compound	symmetry	case	method	remark	atomic volume [A^3/atom]	experiment
Ca3SrO12	C2	-	r2SCAN	-	12.7	-
Ca4Ni4Al	C2/m	+1.5% biaxial strain in the (010) plane	r2SCAN	-	20.8	-
W4Ge3Si5	Cm	+2.4% biaxial strain in the (010) plane	PET-MAD-S 1.6 (machine-learned potential)	-	14.5	-
open-framework elemental silicon (Si24)	-	ε_[001] = -0.8%, uniaxial	HSE06	-	21.4	unstrained Si (Fd-3m): volume = 20.02 Å³/atom (300 K, diffraction)
Al3Zn3Zr2	Pmmm	biaxial ε∥ = +0.75%, (100) plane	GAM	-	16.9	-
C6H12AgN2O8	P-1	-2.4% biaxial strain in the (001) plane	rVV10	-	9.1	-
RbTaBr6	R-3m	-	PBEsol	-	33.8	-
WNb11	Immm	-	GFN1-xTB (tight binding)	-	18.7	-
NiPtZr2Si4	Cmc2_1	ordered Cmc21 structure with 50% unlike-atom pairs	r2SCAN	-	15.8	-
GaVO2	R-3m	-	PBEsol	-	10.8	-
V2MgO4	Cmcm	-	HSE06	not the ground state; doubtful	9.7	V2MgO4 (Fd-3m): volume = 10.66 Å³/atom (diffraction)
cubic zirconium(IV) oxide	-	-	PBEsol+U	-	10.8	volume = 11.34 Å³/atom (diffraction)
Cu3Au-type SnPd3	-	biaxial ε∥ = +1.5%, (111) plane	r2SCAN	-	16.4	unstrained SnPd3 (Pm-3m): volume = 15.71 Å³/atom (diffraction)
stannic sulfide (SnS2)	R-3m	-	rev-vdW-DF2	-	23.4	-
C10H18Br2N4Te2Sn	P-1	-	r2SCAN+D3(BJ)	-	12.0	-
PtNO2F6	Cmmm	under 8 GPa pressure	r2SCAN+D3(BJ)	-	10.6	-
Mn2NbZrGe2	P4mm	-	PBEsol	-	15.1	-
Al2In2NPAs2	C2	-	PBEsol	-	20.9	-
C6H6N4O2	P-1	under 4 GPa pressure	PET-OMat-S+D3(BJ) (machine-learned potential)	-	7.9	C6H6N4O2 (P-1) at ambient pressure: volume = 9.31 Å³/atom (153 K, diffraction)
L12 Pd3V	-	ε_[001] = +4.5%, uniaxial	PBEsol	-	14.3	unstrained Pd3V (I4/mmm): volume = 14.34 Å³/atom (diffraction)
NiPd2Si4	C2/m	ε_[100] = +1.6%, uniaxial	r2SCAN	-	14.8	-
In3PAs2	Imm2	-	LDA	-	26.9	-
Zn2Cd2Se3Te	P3m1	-	PBEsol	-	26.5	-
RhIn2	Fm-3m	-	HSE06	-	21.0	-